With HSE06 hybrid DFT, we obtain for CaPd2As3P (space group Imm2) a density of states within about 0.4 eV of the Fermi level of 0.146 states/eV per atom.
Calculations on BiSbAlS4Br (space group Cm) (-1.6% biaxial strain in the (001) plane) with HSE06+D3(BJ) (remark: without LO-TO splitting) yield a highest zone-center phonon frequency of 371 cm-1.
With vdW-DF2, we obtain for TaMo2S5Se (space group P3m1) a volume of 21 Å³/atom.
Calculations on Ni3CuSn2 (space group P6/mmm) with WC yield a density of states within about 0.2 eV of the Fermi level of 0.525 states/eV per atom.
With SCAN, we obtain for MnBiSbO6 (space group P312) (remark: doubtful: it includes the strain energy of another functional's geometry) a formation energy of -1.4 eV/atom.
Calculations on Ga3AlN3As (space group Pm) (-2.4% isotropic strain within the (001) plane) with r2SCAN meta-GGA yield a lattice constant a of 5.345 Å, a lattice constant b of 3.272 Å, a lattice constant c of 6.006 Å, a density of 5.583 g/cm³, a mean distance to the nearest neighbour of 1.983 Å and a shortest distance from As to its first shell of neighbours of 2.277 Å.
Calculations on CsBiSTe (space group R3m) with r2SCAN meta-GGA (remark: without LO-TO splitting) yield a highest zone-center phonon frequency of 204 cm-1.
Calculations on BaAg2S2 (space group P-3m1) with SevenNet-l3i5 (machine-learned potential) yield a volume of 25 Å³/atom. Experimentally, BaAg2S2 (P-3m1) has a volume of 23.97 Å³/atom (diffraction).
Calculations on ordered Ga0.8Al0.2P0.4As0.6 (space group R3m) with DFT (PBEsol) yield a volume of 22 Å³/atom.
With PET-MAD-S 1.6 (machine-learned potential), we obtain for Cu2CdSiSeTe3 (space group Cm) a volume of 27 Å³/atom.
With rSCAN, we obtain for TaIr (space group Pnma) (remark: doubtful: it relaxed to a cell whose proportions differ from the given one's by over 8%) a volume of 17 Å³/atom. Experiment gives TaIr (Pmma) a volume of 15.47 Å³/atom (diffraction).
Calculations on Hf4C (space group Pm-3m) with MS-PBEl yield a volume of 19 Å³/atom.